* orthorhombic NiFeCl4 (Imma): r²SCAN+rVV10 net spin moment 0.00 μB/atom
* orthorhombic SrLuO(BO3) (Pnma): DFT-r2SCAN net spin moment 0.00 μB/atom
* trigonal Zn2V2O7 (P-31m): r²SCAN+rVV10 calculated energy band gap 2.88 eV
* rhombohedral Ba2FeRhO6 (R-3m): r²SCAN+U maximum on-site magnetic moment 3.91 Bohr magnetons, magnetization 0.17 T, magnitude of the spin polarisation of the Fermi-level density of states 100 %, E(lowest non-FM order) − E(FM) -78 meV per magnetic atom
* tetragonal LuTaN (P4/nmm): DFT-r2SCAN formation energy per atom -1.25 eV atom⁻¹
* monoclinic Na6Fe4O9 (C2): DFT-r2SCAN calculated energy band gap 2.20 eV
* tetragonal RbKIF2 (I4/mmm): r²SCAN+rVV10 signed distance to the hull of all other phases (positive above) 36 meV per atom
* Lu2Mn3Fe (R-3m): DFT-r2SCAN formation energy per atom -0.04 eV atom⁻¹
* hexagonal K3CoO3Br (P6_3/m): r²SCAN+U+rVV10 V/N 20.5 Å^3/atom
* MnCr3O6 (Ibca): DFT-r2SCAN net spin moment 0.70 μB/atom
* trigonal LaPrN2 (P3m1), temperature: 1200: PET-OMat corrected by r²SCAN, by classical dynamics at 300 K α_L(300 K) from MD with a DFT-corrected MLIP 1.4 ppm/K
* cubic Laves phase LaAl2 (Fd-3m): BEEF-vdW net spin moment 0.00 μB/atom
* cubic double perovskite Sr2MnMoO6 (Fm-3m): DFT-HSE06 maximum on-site magnetic moment 4.14 Bohr magnetons, magnetization 0.00 T [observed: Sr2MnMoO6 (P21/c): ordered moment 4.17 μB (for Mn, 1.8 K, neutron powder diffraction)]
* PtI3 (C2/c): r²SCAN+rVV10 mass per unit volume 7.21 g cm⁻³, signed distance to the hull of all other phases (positive above) -6 meV per atom, atomisation energy per atom 2.80 eV atom⁻¹ [observed: density 7.414 g/cm³]
* rhombohedral LuBiO3 (R3c): DFT-HSE06 calculated energy band gap 4.20 eV
* tetragonal LiNi2FeO4 (I-4m2): r²SCAN+U calculated minimum direct energy gap 2.20 eV